DFT results

Q: What does PBE give for calcium scandium vanadium oxide (Ca₂ScVO₆) (I4/m, no. 87)?
A: The V/N is 11.7 Å3/atom.

Task: estimate the PET-OMAD-S (machine-learned potential) result for omega-phase Ti.
Answer: V/N 16.5 Å3/atom
Experiment gives Ti (P63/mmc) a volume of 17.64 Å³/atom (diffraction).

Task: estimate the PBE result for wurtzite InP (P6₃mc, no. 186) (at 0.5 GPa).
Answer: V/N 26.3 Å3/atom
When InP (F-43m) at ambient pressure is measured, the volume is 25.27 Å³/atom (diffraction).

Q: What does PBEsol give for BiP₃Se₂Te₄ (Imm2, no. 44) (at 6 GPa) (remark: doubtful: it relaxed to a cell whose proportions differ from the given one's by over 8%)?
A: The V/N is 22.4 Å3/atom.

Task: estimate the PBEsol result for Cr₃NiBi₄ intermetallic (P3̄m1, no. 164).
Answer: V/N 21.3 Å3/atom

Q: What does PBEsol give for ordered W₀.₅Mo₀.₅O₃ (Imma, no. 74) (at 2 GPa)?
A: The V/N is 13.7 Å3/atom.

Task: estimate the PBEsol result for ordered PbS₀.₆Te₀.₄ (R3̄m, no. 166) (-0.8% biaxial strain in the (0001) plane).
Answer: V/N 28.4 Å3/atom

Task: estimate the PBE result for mercury manganese sulfide (HgMn₃S₄) (P3̄m1, no. 164) (at 1.5 GPa).
Answer: V/N 17.1 Å3/atom